DFT results

Task: estimate the PET-OMat-S (machine-learned potential) result for Ti<sub>3</sub>NbCo<sub>8</sub> (space group #115) (-2% uniaxial strain along [110]).
Answer: elastic strain energy 3.327 meV atom⁻¹ and tension-positive uniaxial stress -4.371 GPa

Task: estimate the PBE result for BaFe2P3 (space group P-1).
Answer: unit cell dimension a 5.405 Å, cell parameter along the b axis 8.600 Å and unit-cell edge length c 11.03 Å

Q: What does revPBE give for NiAg (space group #65)?
A: The average Fermi velocity is 3.244 10⁵ m/s and the maximum local spin moment is 0.293 μB.

Q: What does LDA give for BiSbTe<sub>2</sub> (space group #156) (-1.2% uniaxial strain along [1-100])?
A: The elastic strain energy is 0.664 meV atom⁻¹ and the tension-positive uniaxial stress is -0.545 GPa.

Q: What does PBEsol give for Ga<sub>2</sub>S<sub>2</sub>Te (space group #109)?
A: The conduction-band effective mass is 0.37 m₀.

Task: estimate the r2SCAN result for Pb<sub>2</sub>HfSnO<sub>6</sub> (space group #225) (remark: doubtful).
Answer: hole effective mass m<sub>h</sub>* harmonically averaged over directions 0.829 m₀

Q: What does rev-vdW-DF2 give for MoVS<sub>4</sub> (space group #187) (+1.5% biaxial strain in the (0001) plane, other dimensions held)?
A: The magnetization M is 0.13 μ_B/atom.

Q: What does EAM (force field) give for Pd<sub>3</sub>AuCu<sub>4</sub> (space group #25) (-3% uniaxial strain along [001])?
A: The elastic strain energy is 4.778 meV atom⁻¹ and the tension-positive uniaxial stress is -3.965 GPa.

Q: What does r2SCAN give for CsRbSn<sub>2</sub>Br<sub>6</sub> (space group #123) (+2% biaxial strain in the (100) plane) (remark: doubtful)?
A: The elastic strain energy is 4.859 meV atom⁻¹.

Q: What does PBEsol give for LiBaAs (space group #187) (-1.2% biaxial strain in the (0001) plane)?
A: The elastic strain energy is 2.343 meV atom⁻¹ and the mean in-plane stress (negative in compression) is -1.193 GPa.

Task: estimate the PBE result for AlB<sub>3</sub>P<sub>4</sub> (space group #44) (remark: doubtful: the gap is so narrow that the bands may be crossed or inverted).
Answer: calculated energy gap 0.02 eV

Task: estimate the SevenNet-l3i5 (machine-learned potential) result for L12 Ni<sub>3</sub>Fe (space group #221) (+2% biaxial strain in the (001) plane).
Answer: elastic strain energy 5.774 meV atom⁻¹ and mean in-plane stress (negative in compression) 3.991 GPa

Q: What does PBE0@PBE give for Hf2ZrS6 (space group R-3) (+0.75% biaxial strain in the (0001) plane)?
A: The calculated energy gap is 2.44 eV.

Q: What does LDA give for MgZnO2 (space group P-4m2) (+1% biaxial strain in the (001) plane)?
A: The elastic strain energy is 0.658 meV atom⁻¹ and the mean in-plane stress (negative in compression) is 0.954 GPa.

Task: estimate the PBE+D3(BJ) result for TiSSe (space group #156).
Answer: formation energy -1.28 eV per atom

Q: What does PW91 give for fct FePt?
A: The density of states within about 0.2 eV of the Fermi energy is 0.622 states/eV per atom, the average Fermi velocity is 5.292 10⁵ m/s, the spin polarization around the Fermi energy is -35.85 % and the maximum local spin moment is 2.822 μB.
Measurements on it find an ordered moment of 2.8 μB (for Fe, by neutron diffraction, on a bulk sample).

Q: What does PBEsol give for ordered PtGe<sub>0.5</sub>Si<sub>0.5</sub> (space group #123)?
A: The density of states within about 0.2 eV of the Fermi energy is 0.496 states/eV per atom and the average Fermi velocity is 6.510 10⁵ m/s.

Task: estimate the PET-MAD-S 1.6 (machine-learned potential) result for ordered HgS<sub>0.5</sub>Se<sub>0.5</sub> (space group #156).
Answer: VRH shear modulus G 14.01 GPa, Hill-averaged Young's modulus 38.42 GPa, elastic tensor component C<sub>11</sub> 68.54 GPa, elastic tensor component C<sub>12</sub> 42.59 GPa, elastic tensor component C<sub>13</sub> 35.57 GPa and elastic tensor component C<sub>33</sub> 83.31 GPa

Q: What does r2SCAN give for In5Al3P4As4 (space group Cm)?
A: The conduction-band effective mass is 0.10 m₀.

Q: What does PBE give for NbCr<sub>3</sub>O<sub>8</sub> (space group #6)?
A: The average distance from the Nb site to its 6 nearest neighbors is 1.994 Å.

Task: estimate the LDA (VWN) result for W<sub>3</sub>Mo<sub>3</sub>PtAg (space group #47).
Answer: density of states within about 0.2 eV of the Fermi energy 0.687 states/eV per atom

Task: estimate the HSE06 result for Na<sub>2</sub>O (space group #224).
Answer: calculated energy gap 1.75 eV

Task: estimate the r2SCAN result for RbCoPBr (space group Cc) (remark: doubtful: it includes the strain energy of another functional's geometry).
Answer: formation energy -0.69 eV per atom

Task: estimate the r2SCAN result for Pb<sub>2</sub>CdSe<sub>3</sub> (space group #164).
Answer: V/N 27.2 Å^3/atom

Task: estimate the PET-OMAD-S (machine-learned potential) result for BiTaS2 (space group R-3m) (remark: without LO-TO splitting).
Answer: highest phonon wavenumber at q = 0 (without LO–TO splitting) 323 cm⁻¹

Q: What does PBEsol give for ordered Sn<sub>0.25</sub>Ge<sub>0.625</sub>Si<sub>0.125</sub> (space group #160) (-1% biaxial strain in the (0001) plane)?
A: The calculated energy gap is 0.00 eV.

Q: What does LDA give for wurtzite CdS?
A: The calculated energy gap is 0.93 eV.
Experiment gives CdS (P63mc) a band gap of 2.42 eV.

Q: What does PBE give for RuCoPtNi (space group #47)?
A: The formation energy is 0.09 eV per atom.

Task: estimate the r2SCAN result for GaAlN2 (space group P3m1).
Answer: V/N 10.9 Å^3/atom

Q: What does HSE06@PBE give for Al<sub>2</sub>S<sub>3</sub> (space group #164)?
A: The calculated E<sub>g</sub> (direct) is 2.777 eV.
Experiment gives Al2S3 (α, P61) a band gap of 4.1 eV (300 K).

Task: estimate the PBEsol result for WTiSi2 (space group Pmc21).
Answer: V/N 14.2 Å^3/atom

Task: estimate the r2SCAN+D3(BJ) result for ordered Sb<sub>2</sub>Se<sub>0.75</sub>Te<sub>0.25</sub> (space group #156) (remark: doubtful).
Answer: density of states within about 0.4 eV of the Fermi energy 0.417 states/eV per atom